PET-OMAD-S (machine-learned potential) run on TiGeSi (space group Fdd2, orthorhombic), (100) surface, thickness t = 6.1 Å finished: surface energy γ = 2.00 J/m^2
DFT-r2SCAN run on niobium tungsten titanium oxide (NbWTi2O8) (space group Cm, monoclinic) finished: formation energy from the elements = -2.81 eV/atom
HSE03 run on scandium oxide (Sc2O3), (0001) film, ca. 7 Å thick finished: theoretical direct gap Eg,dir = 6.516 eV
DFT-PBEsol run on B2 FeCo, Fe-site Mn (Mn_Fe), 1/16 substitution finished: total spin magnetic moment of the cell = 71.53 μ_B, maximum local spin moment = 3.009 μ_B
DFT-PBE run on zirconium molybdenum selenide (ZrMoSe4) (space group Cm, monoclinic), sheet, 2L finished: work function φ = 5.65 eV
HSEsol run on BaCu2Se2 (space group I4/mmm), S substituting for Se, 1 in 10 finished: theoretical largest eigenvalue gap in the neighborhood of the Fermi level = 1.207 eV, theoretical occupied-unoccupied gap = 1.207 eV [experiment: undoped BaCu2Se2 (Pnma): band gap = 1.63 eV (diffuse reflectance)]
PBE0@PBE run on potassium platinum hydride (K2PtH6) (space group Fm-3m, cubic), neutral H vacancy defect (Vac_H), 36-site supercell finished: theoretical occupied-unoccupied gap = 2.422 eV, total spin magnetic moment of the cell = 1 μ_B, maximum local spin moment = 0.289 μ_B
DFT-r2SCAN run on intermetallic Fe2Co, (010) film, ~8 Å thick ({110} of the parent cubic lattice), outermost Fe replaced by Ru finished: mean density of states in a window of roughly ±0.2 eV centred on EF = 0.911 states/eV per atom, near-EF spin polarization = -15.98 %, maximum local spin moment = 2.807 μ_B
DFT-PBEsol run on tetragonal MgF2 finished: theoretical direct gap Eg,dir = 6.870 eV [experiment: band gap = 12.2 eV]
DFT-PBE run on δ-WN (space group P-6m2, hexagonal), (11-20) surface, thickness t = 7.2 Å finished: surface energy γ = 1.77 J/m^2
r²SCAN+D3(BJ)-ATM run on indium gallium aluminum nitride (InGa4AlN6) (space group Cm, monoclinic), (010) surface, thickness t = 9.8 Å finished: electron affinity = 4.11 eV
DFT-PBE run on intermetallic NiAl, (11-20) film, ~8 Å thick ({110} of the parent cubic lattice), outermost Al replaced by Sn finished: mean density of states in a window of roughly ±0.2 eV centred on EF = 0.720 states/eV per atom